We ran GGA-PBE on AlGaInP$_3$(11$\bar{2}$0) surface (P3m1, trigonal) (film 6.0 angstroms in thickness) and found that its surface energy σ is 0.73 J/m².
When TiTa$_2$C$_3$(10$\bar{1}$0) surface (P$\bar{3}$m1, trigonal) (film 10.8 angstroms in thickness) is calculated with PET-OMat-S (machine-learned potential), the surface energy σ is 3.45 J/m².
When a neutral Mo-site vacancy (V$_\text{Mo}$) in A15 GaMo$_3$ (supercell size: 32 atoms) is calculated with LAK, the N(E) within ~0.4 eV of E$_F$ is 0.536 states/eV per atom.
When AlYN$_2$(11$\bar{2}$0) surface (P3m1, trigonal) (film 5.2 angstroms in thickness) is calculated with PET-MAD-S 1.6+D3(BJ) (machine-learned potential), the surface energy σ is 1.41 J/m².
We ran PBE+D3(BJ) on a freestanding sheet of Bi$_3$SbTe$_6$ (Cm, monoclinic) (number of layers: 2) (remark: doubtful) and found that its VBM depth below vacuum is 4.87 eV.
We ran PBE0@PBE on a sheet of Hf2SSe3 (Pm) (1 layer) and found that its electron affinity is 4.34 eV.
We ran PBE+D3(BJ) on a neutral Se self-interstitial (Se$_\text{i}$) in Se (P3$_1$21, trigonal) (supercell size: 27 atoms) and found that its maximum host-atom displacement is 1.142 Å.
When neutral antisite Si on the Ge sublattice (Si$_\text{Ge}$) (site 1 of 3) in Ge$_3$Si$_3$N$_8$ (Cc, monoclinic) (28-atom supercell, elemental reference states) is calculated with GGA-PBE, the defect formation energy is -2.42 eV.
We ran LDA on PtGe2 (Pnnm) and found that its N(E) within ~0.2 eV of E$_F$ is 0.340 states/eV per atom.
When La2CuAl7 (P4mm) is calculated with WC, the N(E) within ~0.4 eV of E$_F$ is 0.396 states/eV per atom.
When Co substituting for V in Ti2VN3 (I4/mmm) (1 in 5) is calculated with BLYP (remark: doubtful: it includes the strain energy of another functional's geometry), the ΔE$_{sub}$ is 2.76 eV.
When trigonal Fe8 Mo1 Ti2 W1 (P3m1) is calculated with GGA-PBEsol (remark: doubtful), the formation energy from the elements is -0.20 eV atom⁻¹.
We ran rigid-ion Morse (force field) on the (110) surface of SnSiO4 (I41/amd) (4.6 Å film) and found that its surface energy σ is 2.10 J/m².
When In3Ga3PAs5 (Pmm2) is calculated with PBEsol+D3, the formation energy from the elements is -0.25 eV atom⁻¹.
When a freestanding sheet of PtSeTe (P3m1, trigonal) (number of layers: 3) is calculated with rev-vdW-DF2, the calculated E$_{gap}$ is 0.00 eV.
When the (010) surface of Zn3S2Se (Imm2) (11.6 Å film) is calculated with CHGNet 0.3.0 (machine-learned potential), the surface energy σ is 0.35 J/m².
When the (101) surface of Sr2Cu6P5 (I4/mmm) (8.1 Å film) is calculated with r2SCAN+D4+SOC (remark: doubtful), the N(E) within ~0.2 eV of E$_F$ is 0.246 states/eV per atom.
We ran r²SCAN on Ti$_4$HfN$_5$ (R$\bar{3}$m, rhombohedral) and found that its N(E) within ~0.4 eV of E$_F$ is 0.399 states/eV per atom.
We ran PET-MAD-S 1.6 (machine-learned potential) on SnSiGe (Cm) and found that its mean atomic volume is 25.5 Å^3/atom.
We ran GGA-PBE on IrSrO$_3$ (Cmcm, orthorhombic) and found that its formation energy from the elements is -1.63 eV atom⁻¹.
Experimentally, bulk ZrO2 (P21/c) has a band gap of 5.5 eV. When anatase-type ZrO$_2$(001) surface (I4$_1$/amd, tetragonal) (film 5.4 angstroms in thickness) is calculated with HSE06@PBE, the calculated E$_{gap}$ is 5.50 eV.
When Ge$_3$STe$_2$(010) surface (Cm, monoclinic) (film 6.1 angstroms in thickness) is calculated with HSE06@PBE, the electron affinity is 4.07 eV.
We ran GGA-PBEsol on a Ga atom occupying a Si lattice site (Ga$_\text{Si}$) (site 2 of 2) in NiSi$_3$P$_4$ (Fmm2, orthorhombic) (biaxial ε$_∥$ = +0.75% on (110), doping level 1/12) and found that its ΔE$_{sub}$ is -0.06 eV.
When a freestanding sheet of W$_2$SeTe$_3$ (Pm, monoclinic) (number of layers: 3) is calculated with vdW-DF-cx, the N(E) within ~0.2 eV of E$_F$ is 0.202 states/eV per atom.